Calculated properties

Q: What does HSE06 give for Cd2Si2PSbAs2 (space group C2)?
A: The average distance between As and its 4 nearest neighbours is 2.525 Å and the average distance between Sb and its 4 nearest neighbours is 2.675 Å.

Task: estimate the PBEsol result for K2HgBr3Cl (space group Cm).
Answer: computed energy band gap 1.88 eV

Q: What does PBEsol give for Al7P4As2Sb (space group R3m) (remark: doubtful: the gap is so narrow that the bands may be crossed or inverted)?
A: The computed direct band gap is 0.773 eV.

Task: estimate the WC result for OsPt4 (space group I4/m).
Answer: density of states within about 0.2 eV of the Fermi energy 1.002 states/eV per atom

Q: What does optPBE-vdW give for TaNi3Al2 (space group P4/mmm)?
A: The V/N is 12.9 Å³/atom.

Q: What does r2SCAN give for Cs2SnBrCl3I2 (space group Fmm2) (+1% (100) biaxial strain)?
A: The cell parameter a is 10.41 Å, the cell parameter along the b axis is 11.40 Å, the c is 11.54 Å, the crystallographic density D_x is 3.998 g/cc, the ⟨d_NN⟩ is 2.886 Å and the d_min(Cs–first shell) is 3.870 Å.

Task: estimate the PBEsol result for Co7Ge (space group Fm-3m).
Answer: lowest zone-center optical phonon frequency (negative if imaginary) 105.3 cm-1

Task: estimate the optB88-vdW result for Sc2ZrN2 (space group R-3m).
Answer: V/N 14.4 Å³/atom

Task: estimate the HSE06 result for MoCo (space group P4/mmm) (+1% biaxial strain in the (001) plane).
Answer: computed energy band gap 0.00 eV

Q: What does optB86b-vdW give for D019 MoCo3 (space group P63/mmc) (remark: doubtful: it includes the strain energy of another functional's geometry)?
A: The formation energy per atom is -0.10 eV atom⁻¹.
Experimentally, it has a formation enthalpy of -21.2 kJ/mol (298 K, solid-electrolyte emf data).

Task: estimate the vdW-DF result for NbReSe2Te2 (space group P3m1).
Answer: formation energy per atom -0.22 eV atom⁻¹

Q: What does HSE06 give for ScPd2Ag (space group P4/mmm) (on the lattice of ScPd2Cu) (remark: without LO-TO splitting)?
A: The highest Γ-point phonon frequency is 246 cm-1.

Task: estimate the PBEsol+SOC result for Lu2CuAl3 (space group P3m1) (in the Y2CuAl3 lattice).
Answer: density of states within about 0.2 eV of the Fermi energy 0.397 states/eV per atom

Task: estimate the PET-OMat-S (machine-learned potential) result for HgSn2ZnTe4 (space group C2/m).
Answer: V/N 29.5 Å³/atom

Task: estimate the PBEsol result for MgCo3Mn6O16 (space group P3m1) (remark: not the ground state; doubtful).
Answer: crystallographic density D_x 5.069 g/cc, cell parameter a 5.703 Å, c 9.149 Å and average distance between Co and its 4 nearest neighbours 1.924 Å

Q: What does r²SCAN+D3(BJ) give for Cu2SiO3 (space group Cmc21) (-0.8% (100) biaxial strain)?
A: The computed energy band gap is 1.61 eV.

Task: estimate the PBEsol result for Hf3Zn (space group P4/mmm).
Answer: computed energy band gap 0.00 eV

Task: estimate the SevenNet-l3i5 (machine-learned potential) result for Mo2Ti3Mn (space group R-3m).
Answer: lowest zone-center optical phonon frequency (negative if imaginary) 84.03 cm-1

Q: What does TASK give for Al3SbAs2 (space group I-4m2)?
A: The hole effective mass (harmonic mean over directions) is 0.283 m0.

Q: What does PBEsol give for MgCdZn2S4 (space group I-42m)?
A: The computed direct band gap is 1.999 eV.

Q: What does PET-OMAD-S (machine-learned potential) give for CsKRb2Te2 (space group P-3m1)?
A: The formation energy per atom is -0.96 eV atom⁻¹.

Q: What does PBEsol give for Li2CaMgBrCl5 (space group P1)?
A: The average high-frequency dielectric constant is 3.103 and the static refractive index n(0) averaged over directions is 1.761.

Q: What does r2SCAN give for LiSrCuCl6 (space group P312)?
A: The highest Gamma-point phonon wavenumber of the calculated cell is 278.1 cm-1 and the largest atomic spin magnetic moment is 0.820 Bohr magnetons.

Task: estimate the PBEsol result for PbB2SnO6 (space group R-3).
Answer: lowest zone-center optical phonon frequency (negative if imaginary) 83.39 cm-1, average high-frequency dielectric constant 4.043, static refractive index n(0) averaged over directions 2.011 and birefringence n_∥ − n_⊥ relative to the optic axis -0.106

Task: estimate the PBEsol result for Cu2SnTe3 (space group Imm2) (external pressure of 3 GPa) (remark: without LO-TO splitting).
Answer: highest Γ-point phonon frequency 207 cm-1

Q: What does SOGGA give for In4NSbPAs (space group Cm) (+1.5% uniaxial strain along [010])?
A: The strain energy is 0.631 meV/atom and the σ (uniaxial, tension positive) is 0.676 GPa.

Q: What does HSE06 give for CdLaAg2 (space group R-3m) (remark: without LO-TO splitting)?
A: The highest Γ-point phonon frequency is 138 cm-1.

Task: estimate the r2SCAN result for Sc3Sb2 (space group R-3m) (in the Sc3Bi2 lattice) (remark: without LO-TO splitting).
Answer: highest Γ-point phonon frequency 268 cm-1

Q: What does SevenNet-0 (machine-learned potential) give for Zr3Ti3MgSe2 (space group P-62m)?
A: The polycrystalline shear modulus in the Voigt-Reuss-Hill approximation is 21.59 GPa, the polycrystalline Young's modulus (Hill) is 60.53 GPa, the second-order elastic constant C11 is 141.0 GPa, the second-order elastic constant C12 is 88.35 GPa, the second-order elastic constant C13 is 97.94 GPa and the second-order elastic constant C33 is 100.0 GPa.

Q: What does TASK give for SrCuCl4 (space group I4/mcm) (remark: not the ground state; doubtful)?
A: The hole effective mass (harmonic mean over directions) is 1.158 m0.

Task: estimate the MACE-MPA-0 (machine-learned potential) result for PbO2 (space group Pnnm) (external pressure of 4.5 GPa) (remark: without LO-TO splitting).
Answer: highest Γ-point phonon frequency 622 cm-1
In experiments on PbO2 (P42/mnm) at ambient pressure, the highest zone-centre phonon is 653 cm⁻¹ (Raman).

Q: What does DD-RSH-CAM+SOC give for Cd3ZnTe3S (space group Pmm2)?
A: The computed energy band gap is 1.39 eV.